With HSE06, we obtain for AgAuZr10 [#12] a computed band gap of 0.00 eV. Calculations on GdGaAl3 [Fmm2] with PBEsol+SOC yield a computed band gap of 0.00 eV. With LDA, we obtain for beta-CN2Sr a computed band gap of 2.95 eV. Calculations on YCd2PO6 [R-3] with rev-vdW-DF2 yield a computed band gap of 2.00 eV. With HSE06, we obtain for Cu3In2Ni [#164] (-1.2% (10-10) biaxial strain) a computed band gap of 0.00 eV. With HSE06, we obtain for FeNbO6Pb2 [#225] (remark: not the ground state) a computed band gap of 2.63 eV. In experiments on PbFe0.5Nb0.5O3 (perovskite, Cm), the band gap is 2.55 eV (powder, UV-Vis spectroscopy). Calculations on 1T-HfS2 with TASK yield a computed band gap of 1.91 eV. In experiments on it, the band gap is 2.06 eV (an indirect gap, at 20 K, by optical transmittance and thermoreflectance, on a single crystal). With WC, we obtain for wurtzite SiGe [P63mc] (+3.6% shear strain between [11-20] and [0001]) a computed band gap of 0.22 eV. Measurements on Si0.5Ge0.5 (alloy, amorphous) find an optical gap of 1.43 eV (film, hydrogenated a-Si,Ge:H, about 50 at.% Ge, magnetron sputtered, Tauc plot).